We ran r2SCAN+D3(BJ) on Bi3SbS2Te2Se2 (space group Cm) and found that its reciprocal of the direction-averaged inverse hole effective mass is 0.230 m₀ and its ΔE_mix vs. Cm Bi3SbS2Te4 and Cm Bi3SbS2Se4 is -12.63 meV per atom. When Pt_{i}^{0} in fcc platinum (27-atom cell, from the pure elements) is calculated with DFT-PBE (remark: doubtful), the defect formation enthalpy ΔH_f is 7.62 eV. We ran HSE06@PBE on the (010) surface of GeSi2N4 (space group P21/m) (6.0 Å film) and found that its electron affinity (EA) is 4.23 eV. We ran DFT-PBEsol on tetragonal strontium titanium trioxide (100) (8.2 Å film) and found that its ionization energy is 6.21 eV. Measurements on SrTiO3 (cubic perovskite, Pm-3m) find an ionisation energy of 7.5 eV ((001) face, photoelectron spectroscopy). We ran PBE+D3(BJ) on a nanosheet of S2Se2SnZr (space group Pm, No. 6) (1 layer) (remark: doubtful) and found that its electron work function is 5.82 eV. We ran PET-OMat-S (machine-learned potential) on Fe4Ni intermetallic (space group C2/m, No. 12) and found that its enthalpy of formation is 0.01 eV atom⁻¹. We ran rev-vdW-DF2 on Mo_{i}^{0} in ordered W0.25Mo0.75Te2 (space group Pmm2, No. 25) (24-atom cell, from the pure elements) and found that its defect formation enthalpy ΔH_f is 2.88 eV. We ran DFT-PBE on V3Mn3Sn2 intermetallic (space group P-6m2, No. 187) and found that its DOS within ~0.4 eV of E_F is 0.877 states/eV per atom, its spin polarization near the Fermi level is 8.73 % and its largest local spin magnetic moment μ_spin is 1.494 μ_B.